Computed values

CrLaGe$_3$ in P6$_3$/mmc by GGA-PBE => volume 19.2 Å³/atom; vs expt.: volume = 19.20 Å³/atom (295 K, diffraction)
Ru$_3$CoHf$_2$Si$_4$ in C222 by GGA-PBEsol => density of states within about 0.2 eV of the Fermi level 0.459 states/eV per atom
ReW$_2$O$_9$ in P$\bar{3}$m1 by GGA-PBE (remark: doubtful: it includes the strain energy of another functional's geometry) => formation energy -1.97 eV/atom
AlHg$_3$ in I4/mmm by GGA-PBEsol => formation energy 0.09 eV/atom
MgMnF4 in Cmmm by PET-OMat-S (machine-learned potential) => bulk modulus 87 GPa
NiIrMnNb in Pmm2 by MACE-MPA-0 (machine-learned potential) => bulk modulus 189 GPa
molybdenum disulfide (MoS$_2$), 2D form, biaxial strain ε$_∥$ = +2.4% by non-SCC DFTB+LJ (tight binding) => lowest optical phonon at the zone centre (negative if imaginary) 479.6 cm⁻¹
FeMnBr$_4$, 2D form, uniaxial ΔL/L$_0$ = +4% along the in-plane direction orthogonal to a shortest lattice vector by r²SCAN (remark: doubtful: it includes the strain energy of another functional's geometry) => energy relative to the unstrained cell -24.76 meV/atom
lanthanum (La) in I4/mmm by PET-OMat-S (machine-learned potential) (remark: doubtful: the cell is unstable against strain in DFT) => elastic constant C11 6.51 GPa, elastic constant C12 58.94 GPa, elastic constant C13 10.67 GPa, elastic constant C33 42.48 GPa, elastic constant C44 14.93 GPa
ZnFeTe$_2$ in P$\bar{4}$m2, (001) biaxial strain, ε = +2.4% by rev-vdW-DF2 => lattice constant a 4.138 Å, lattice constant c 5.960 Å, density 6.126 g/cm³, mean distance to the nearest neighbour 2.667 Å, shortest distance from Te to its first shell of neighbours 2.667 Å, longest distance from Te to its first shell of neighbours 2.667 Å
CoAlNi in P3m1, in the NiIrCo lattice by GGA-PBEsol => mean distance to the nearest neighbour 2.525 Å, mean distance from the Al site to its 12 nearest neighbours 2.564 Å
ordered Ta$_{0.5}$Nb$_{0.5}$As$_{0.5}$P$_{0.5}$ in Cm, +1.2% strain applied along the [010] axis by GGA-PBE => volume 16.8 Å³/atom
β-cristobalite silica in Fd$\bar{3}$m, (111) biaxial strain, ε = +1% by GW (G₀W₀@PBE) => calculated smallest direct gap 8.428 eV; vs expt.: unstrained SiO2 (P42/mnm): optical gap = 8.75 eV (single crystal, 290 K, optical absorption threshold)
AlGa$_3$In$_3$Sb$_7$ in R3m by r²SCAN+D3(BJ) (remark: doubtful: it includes the strain energy of another functional's geometry) => formation energy -0.18 eV/atom
CsCl-type cesium auride in Pm$\bar{3}$m by r²SCAN => volume 39.1 Å³/atom; vs expt.: volume = 38.60 Å³/atom (293 K, diffraction)
zinc chloride (ZnCl$_2$), 2D form by GGA-PBE => lowest optical phonon at the zone centre (negative if imaginary) 130.5 cm⁻¹
vacancy-ordered double perovskite cesium hexachlorostannate in Fm$\bar{3}$m, (001) biaxial strain, ε = -3% by HSE06@PBE => calculated smallest direct gap 3.791 eV; vs expt.: unstrained Cs2SnCl6 (Fm-3m): optical gap = 4.89 eV (powder, diffuse reflectance)
ZrNbPb$_2$O$_6$ in P4/mmm by GGA-PBEsol => formation energy -2.30 eV/atom
HfZr2TiO8 in I-4 by GGA-PBEsol => lattice constant a 5.010 Å, lattice constant c 10.36 Å, density 6.855 g/cm³, mean distance to the nearest neighbour 1.973 Å
AlGaInN$_3$ in Imm2 by MACE-MPA-0 (machine-learned potential) => formation energy -0.24 eV/atom
TiNbRu4PtAl3 in Amm2 by GGA-PBE (remark: doubtful) => density of states within about 0.2 eV of the Fermi level 0.245 states/eV per atom
orthorhombic chromium vanadate by AM05 (remark: not the ground state) => largest spin moment on one atom 2.297 μB; vs expt.: ordered moment = 2.1 μB (for Cr, 4.2 K)
GeBi3GaTe7 in P3m1 by rev-vdW-DF2 => formation energy -0.18 eV/atom
PtSnS$_4$ in C2/m, (100) biaxial strain, ε = +2% by DFT-LDA => energy relative to the unstrained cell 7.895 meV/atom, mean in-plane stress, positive in tension 3.122 GPa